Task: estimate the optPBE-vdW result for CuAuS (Cmcm, No. 63).
Answer: G_Hill 16.77 GPa, Hill-averaged Young's modulus 45.71 GPa, VRH Poisson's ratio 0.363, polycrystalline P-wave velocity 3.056 km/s and shear sound speed (polycrystalline) 1.418 km/s

Q: What does PBEsol give for Ag3TeSe3Br (R3m, No. 160)?
A: The G_Hill is 4.49 GPa, the Hill-averaged Young's modulus is 12.96 GPa, the elastic stiffness constant C11 is 57.93 GPa, the elastic stiffness constant C12 is 33.03 GPa and the elastic stiffness constant C13 is 30.58 GPa.

Task: estimate the LDA result for SrB6 (Pm-3m, No. 221).
Answer: G_Hill 117.7 GPa, Hill-averaged Young's modulus 283.7 GPa, elastic stiffness constant C11 447.3 GPa, elastic stiffness constant C12 17.24 GPa, elastic stiffness constant C44 76.70 GPa and VRH Poisson's ratio 0.206

Q: What does PET-OMat-S (machine-learned potential) give for Hf3Nb3GeSi2 (P-62m, No. 189)?
A: The G_Hill is 77.33 GPa, the Hill-averaged Young's modulus is 199.0 GPa, the elastic stiffness constant C11 is 264.8 GPa, the elastic stiffness constant C12 is 108.9 GPa, the elastic stiffness constant C13 is 106.1 GPa and the elastic stiffness constant C33 is 230.9 GPa.

Task: estimate the MACE-MPA-0 (machine-learned potential) result for AlPt7 (Fm-3m, No. 225).
Answer: G_Hill 71.28 GPa, Hill-averaged Young's modulus 195.3 GPa, elastic stiffness constant C11 314.1 GPa, elastic stiffness constant C12 219.4 GPa, elastic stiffness constant C44 93.79 GPa and VRH Poisson's ratio 0.370

Q: What does SevenNet-0 (machine-learned potential) give for PtTa8 (I4/mmm, No. 139)?
A: The G_Hill is 19.54 GPa, the Hill-averaged Young's modulus is 56.89 GPa, the elastic stiffness constant C11 is 248.1 GPa, the elastic stiffness constant C12 is 191.9 GPa, the elastic stiffness constant C13 is 198.2 GPa and the elastic stiffness constant C33 is 244.6 GPa.

Q: What does SevenNet-0 (machine-learned potential) give for AgZn2S4 (Fd-3m, No. 227)?
A: The G_Hill is 5.24 GPa, the Hill-averaged Young's modulus is 15.31 GPa, the elastic stiffness constant C11 is 69.75 GPa, the elastic stiffness constant C12 is 60.43 GPa, the elastic stiffness constant C44 is 5.68 GPa and the VRH Poisson's ratio is 0.460.

Q: What does EAM (force field) give for PtNiMo5Ti (Pmm2, No. 25)?
A: The G_Hill is 86.94 GPa, the Hill-averaged Young's modulus is 229.0 GPa, the VRH Poisson's ratio is 0.317, the polycrystalline P-wave velocity is 5.614 km/s, the shear sound speed (polycrystalline) is 2.907 km/s and the Debye temperature Θ_D from the average sound velocity is 386.4 K.

Q: What does MACE-MPA-0 (machine-learned potential) give for Pt5ScP (P4/mmm, No. 123)?
A: The G_Hill is 68.80 GPa, the Hill-averaged Young's modulus is 186.2 GPa, the elastic stiffness constant C11 is 278.2 GPa, the elastic stiffness constant C12 is 191.3 GPa, the elastic stiffness constant C13 is 152.9 GPa and the elastic stiffness constant C33 is 356.1 GPa.

Task: estimate the EAM (force field) result for W5Ti2 (C2/m, No. 12).
Answer: G_Hill 117.1 GPa, Hill-averaged Young's modulus 300.0 GPa, VRH Poisson's ratio 0.281, polycrystalline P-wave velocity 5.102 km/s, shear sound speed (polycrystalline) 2.816 km/s and Debye temperature Θ_D from the average sound velocity 368.4 K

Task: estimate the PET-OMat-S (machine-learned potential) result for Sn2Ag2Sr (Pmmn, No. 59).
Answer: G_Hill 14.79 GPa, Hill-averaged Young's modulus 40.28 GPa, VRH Poisson's ratio 0.362, polycrystalline P-wave velocity 3.162 km/s, shear sound speed (polycrystalline) 1.472 km/s and Debye temperature Θ_D from the average sound velocity 165.9 K

Q: What does MACE-MPA-0 (machine-learned potential) give for Pt5ScSb (P4/mmm, No. 123)?
A: The G_Hill is 62.75 GPa, the Hill-averaged Young's modulus is 168.2 GPa, the elastic stiffness constant C11 is 233.9 GPa, the elastic stiffness constant C12 is 147.7 GPa, the elastic stiffness constant C13 is 144.3 GPa and the elastic stiffness constant C33 is 243.4 GPa.

Task: estimate the PET-OMat-S (machine-learned potential) result for NiCoFeMn (R3m, No. 160).
Answer: G_Hill 92.17 GPa, Hill-averaged Young's modulus 125.1 GPa, elastic stiffness constant C11 161.4 GPa, elastic stiffness constant C12 -38.25 GPa, elastic stiffness constant C13 -68.72 GPa and elastic stiffness constant C33 262.6 GPa
Experimentally, NiCoFeMn (Fm-3m) has a shear modulus of 77 GPa (polycrystal).

Q: What does PET-OMat-S (machine-learned potential) give for IrFe6Si (R-3m, No. 166)?
A: The G_Hill is 74.12 GPa, the Hill-averaged Young's modulus is 191.6 GPa, the elastic stiffness constant C11 is 292.9 GPa, the elastic stiffness constant C12 is 98.12 GPa, the elastic stiffness constant C13 is 74.24 GPa and the elastic stiffness constant C33 is 307.4 GPa.

Q: What does SevenNet-0 (machine-learned potential) give for CsHF2 (P6_3/mmc, No. 194)?
A: The G_Hill is 2.11 GPa, the Hill-averaged Young's modulus is 6.07 GPa, the elastic stiffness constant C11 is 24.14 GPa, the elastic stiffness constant C12 is 13.10 GPa, the elastic stiffness constant C13 is 12.14 GPa and the elastic stiffness constant C33 is 22.74 GPa.

Task: estimate the r2SCAN result for ZrBaO3 (R-3, No. 148) (keeping the SrZrO3 lattice).
Answer: G_Hill 47.42 GPa, Hill-averaged Young's modulus 126.9 GPa, elastic stiffness constant C11 245.5 GPa, elastic stiffness constant C12 137.2 GPa, elastic stiffness constant C13 84.44 GPa and elastic stiffness constant C33 143.9 GPa
In experiments on unstrained ZrBaO3 (Pm-3m), the shear modulus is 103 GPa and the Young's modulus is 240.5 GPa (polycrystal, 96% dense, 298 K).